Compound & Space group & System & observed & Functional & Remark & Result \\
\hline
Y3AsBi2 & No. 164 & - & - & HSE06 & - & bulk elastic modulus 65 GPa \\
SrPbFeNbO6 & No. 216 & - & - & revTPSS & not the ground state & maximum site-projected spin moment 4.026 μB \\
Sc3Ag2Al & No. 164 & - & - & PET-OMAD-S (machine-learned potential) & without LO-TO splitting & ω_max(Γ) 292 cm-1 \\
Ba2RuZnO6 & No. 225 & - & - & HSE06 & not the ground state & net magnetization 0.20 μ_B/atom \\
Sc2Ti3Ir & No. 166 & - & - & PBEsol & - & atomic volume 18.1 Å^3/atom \\
MgCdO2 & No. 59 & - & - & HSEsol & - & theoretical band gap Eg 2.41 eV \\
Ta2Pd & No. 140 & - & - & PBEsol & - & ρ(300 K) 76.9 uOhm cm \\
In2AlP2As & No. 119 & +1.6% biaxial strain in the (001) plane, other dimensions held & - & M06-SX & - & theoretical band gap Eg 1.63 eV \\
CdAs2PbO6 & No. 146 & - & - & LDA & - & directional harmonic mean hole mass ⟨1/mh*⟩⁻¹ 3.155 m_0 \\
Hf4N4At3Br & No. 42 & - & - & optB86b-vdW & - & theoretical band gap Eg 1.20 eV \\
HfTaNbC2 & Imm2 & -2% biaxial strain in the (001) plane & - & PBEsol+DMFT & - & largest paramagnetic-state d-shell local moment at long times 0.052 μB; max. d-shell μ_inst 1.673 μB; mass enhancement m*/m 1.028 \\
Al3PAs2 & No. 156 & +2.4% biaxial strain in the (0001) plane, other dimensions held & - & mTASK & - & theoretical band gap Eg 2.72 eV \\
LaSc2Zn & No. 123 & - & - & r2SCAN+D3(BJ)-ATM & doubtful & mean magnitude of the group velocity on the Fermi surface 2.879 10⁵ m/s \\
rock-salt ZrN & Fm-3m & -1.5% biaxial strain in the (111) plane & unstrained ZrN (Fm-3m): band gap = 0 eV (a metal, no gap) & HSE06 & - & theoretical band gap Eg 0.00 eV \\
Li2YLuSeS3 & No. 6 & - & - & PET-OMat-S+D3(BJ) (machine-learned potential) & - & E_form -1.95 eV atom⁻¹ \\
BN & No. 187 & - & - & GFN1-xTB (tight binding) & - & lowest optical phonon frequency at Γ (imaginary shown as negative) 11.80 cm-1 \\
Cu2VTeS3 & No. 8 & - & - & SCAN+rVV10 & - & atomic volume 21.6 Å^3/atom \\
LuSc3B8 & No. 191 & - & - & PBEsol & - & DOS within ~0.4 eV of EF 0.293 states/eV per atom; arithmetic mean of the Voigt and Reuss shear moduli 197.6 GPa; Young's modulus (Voigt–Reuss–Hill average) 444.0 GPa; single-crystal elastic constant C11 495.9 GPa; single-crystal elastic constant C12 50.41 GPa; single-crystal elastic constant C13 76.62 GPa \\
YCO3F & No. 189 & - & - & r2SCAN-L & doubtful & directional harmonic mean hole mass ⟨1/mh*⟩⁻¹ 2.144 m_0 \\
AuNi2Si & No. 140 & - & - & MACE-MPA-0 (machine-learned potential) & - & bulk elastic modulus 145 GPa \\
chalcopyrite AgAlS2 & No. 122 & - & band gap = 3.13 eV (chalcopyrite) & r2SCANh & - & theoretical minimum direct energy gap 3.188 eV \\
Ru2NiCu & No. 166 & - & - & PET-OMat-S (machine-learned potential) & - & atomic volume 12.8 Å^3/atom \\
TaRu3Ge2 & No. 123 & -0.8% uniaxial strain along [001] & - & r2SCAN & - & atomic volume 14.2 Å^3/atom \\
Na2CdSnSe4 & No. 82 & - & - & r2SCAN & - & conduction-band effective mass 0.26 m_0 \\